DFT results

1. Ta3Au (space group Cmmm), at 8 GPa: DFT-LDA atomic volume 16 A^3/atom [measured: Ta3Au (Pm-3n) at ambient pressure: volume = 17.78 Å³/atom (diffraction)]
2. 1T-PtSe2: SCAN (remark: doubtful: it includes the strain energy of another functional's geometry) structural energy difference relative to the P21/c form -152.4 meV/atom
3. PbGe3SSe3 (space group Cm), -2.25% uniaxial strain along [010]: hybrid DFT (HSE06) a 14.66 angstrom, lattice constant b 3.889 angstrom, c lattice constant 6.978 angstrom, density ρ 5.890 g cm⁻³, mean NN distance 2.621 angstrom, shortest Se nearest-neighbour distance 2.572 angstrom
4. FeSnNi6 (space group No. 123): MACE-MPA-0 (machine-learned potential) GH 87.34 GPa, isotropic Young's modulus in the Voigt–Reuss–Hill (VRH) scheme 226.8 GPa, elastic stiffness coefficient c11 268.0 GPa, elastic stiffness coefficient c12 144.4 GPa, elastic stiffness coefficient c13 150.4 GPa, elastic stiffness coefficient c33 259.6 GPa
5. LaMgPO (space group No. 166): DFT (PBEsol) density ρ 4.511 g cm⁻³, mean NN distance 2.433 angstrom, a 4.131 angstrom, c lattice constant 31.42 angstrom, ⟨d⟩ from the La site to its 4 NNs 2.432 angstrom
6. Pt2CoAl3 (space group No. 123): PBEsol+DMFT long-time d-shell moment in the paramagnet (maximum over sites) 0.236 Bohr magnetons, maximum instantaneous local moment of a d shell 1.319 Bohr magnetons, ratio of the quasiparticle effective mass to the band mass 1.234
7. Ga3Al3Sb2PAs3 (space group No. 8): DFT (PBEsol) atomic volume 24 A^3/atom
8. Rh2Ga2Ge (space group No. 164): DFT (r2SCAN) density ρ 8.933 g cm⁻³, mean NN distance 2.516 angstrom, a 4.134 angstrom, c lattice constant 5.249 angstrom, ⟨d⟩ from the Rh site to its 11 NNs 2.666 angstrom